Calculated properties

When zinc-blende CdTe ((111) biaxial strain, ε = +2%) is calculated with PBEsol+D3, the cell volume per atom is 33.5 Å³/atom. In experiments on unstrained CdTe (F-43m), the volume is 34.01 Å³/atom (diffraction). We ran PET-OMat-S (machine-learned potential) on Ge2N2O [Cmc21] ((001) biaxial strain, ε = +1.5%) and found that its cell volume per atom is 14.6 Å³/atom. In experiments on unstrained Ge2N2O (Cmc21), the volume is 13.68 Å³/atom (diffraction).